First-principles data

crystal & symmetry & case & method & volume [Å^3/atom] & measured \\
\hline
Zn$_{2}$SeTe & P$\bar{4}$m2, tetragonal & uniaxial strain ε = -1% along [110] & GGA-PBE & 26 & - \\
body-centered tetragonal elemental tin & I4/mmm, tetragonal & (110)-plane biaxial strain: +2.4% & GGA-PBEsol & 27 & unstrained Sn (I4/mmm): volume = 29.51 Å³/atom (diffraction) \\